Simulation summary

compound & symmetry & system & method & average volume per atom [Å³/atom] & expt. \\
\hline
Zn3S2Se & I-4m2, #119 & -0.5% isotropic strain within the (001) plane & PET-OMAD-S (machine-learned potential) & 20.1 & - \\
InAl2N3 & Immm, #71 & - & GGA-PBE & 10.1 & - \\
B6Sb & R-3m & - & GGA-PBE & 10.4 & - \\
GdAs & Fm-3m & - & r²SCAN+D3(BJ) & 25.0 & volume = 25.08 Å³/atom (diffraction) \\
Zn7S6Se & Imm2, #44 & -1.5% isotropic strain within the (001) plane & Stillinger-Weber (force field) & 20.1 & - \\
BNO4 & P3121, #152 & - & SevenNet-0 (machine-learned potential) & 8.1 & - \\
Rh5B4 & P63/mmc, #194 & +2.4% isotropic strain within the (10-10) plane & r²SCAN & 11.0 & unstrained Rh5B4 (P63/mmc): volume = 10.72 Å³/atom (diffraction) \\
Ga2B3P5 & Imm2, #44 & under uniaxial strain of -2.4% in the [001] direction & PET-OMAD-S+D3(BJ) (machine-learned potential) & 14.0 & - \\